{"compound": "GeSi3O8", "space_group": "P2/m", "system": "Si-site Bi (Bi_Si) (site 2 of 2), 1/12 substitution", "method": "PBEsol+D3(BJ)", "remark": "doubtful: it includes the strain energy of another functional's geometry", "substitution energy [eV]": 8.91}
{"compound": "chalcopyrite-type ZnGeP2", "system": "(110) surface plane, t_film = 7.8 Å", "method": "PBE+D3", "remark": "doubtful: it includes the strain energy of another functional's geometry", "specific surface energy [J/m2]": 1.00}
{"compound": "K2Pb2Si2O7", "space_group": "P-3", "system": "O-site N (N_O) (2-fold site), 1/14 substitution", "method": "GGA-PBE", "lattice parameter a [Å]": 5.733, "unit-cell edge length c [Å]": 7.905, "average distance from the dopant site to its 2 nearest neighbors [Å]": 1.733, "volume change per atom [%]": 0.620}
{"compound": "GaAlNP", "space_group": "Pmm2", "method": "r2SCAN+D3(BJ)-ATM", "average DOS within approximately ±0.4 eV of the Fermi level [states/eV per atom]": 0.030}
{"compound": "hafnium zirconium oxide HfZrO4", "space_group": "Pc", "system": "(010) surface plane, t_film = 5.0 Å", "method": "r2SCAN meta-GGA", "E_vac − E_VBM [eV]": 7.51}
{"compound": "PdAu2 intermetallic", "system": "(001)-oriented film, roughly 12 Å in thickness, outermost Au sites occupied by Cu", "method": "GGA-PBE", "average DOS within approximately ±0.2 eV of the Fermi level [states/eV per atom]": 0.397}
{"compound": "2H-SiC", "space_group": "P63mc", "system": "(10-10) surface, 8.0 Å film, hydrogen-capped", "method": "HSEsol", "calculated band gap E_g [eV]": 3.90, "observed": "bulk SiC (2H, P63mc): band gap = 3.2 eV"}
{"compound": "Ti2Ni2GeSi", "space_group": "P2_1/m", "method": "r2SCAN meta-GGA", "volume [Å^3/atom]": 13.4}
{"compound": "ZrBr3", "space_group": "P63/mcm", "system": "Hf substituting for Zr, 1 in 6", "method": "PBE+D3(BJ)", "average DOS within approximately ±0.4 eV of the Fermi level [states/eV per atom]": 0.301}
{"compound": "Ga2TeSe", "space_group": "P3m1", "system": "neutral Ga vacancy (V_Ga) (site 1 of 8), supercell of 48 atoms", "method": "PBE+D3(BJ)", "remark": "doubtful: the moment doesn't fit the electron count, so bands are partly filled on this k-mesh", "total spin magnetic moment of the cell [μB]": 0.555, "max. atomic spin moment m_s [μB]": 0.035}
{"compound": "zinc-blende GaP", "system": "(110) surface plane, t_film = 15.4 Å", "method": "PBE+D3", "CBM depth below vacuum [eV]": 4.20, "observed": "electron affinity = 3.74 eV ((110) face, photoemission ionisation energy less the band gap)"}
{"compound": "Li8Se3S", "space_group": "Pm-3m", "method": "GGA-PBE", "electron effective mass [mₑ]": 0.38}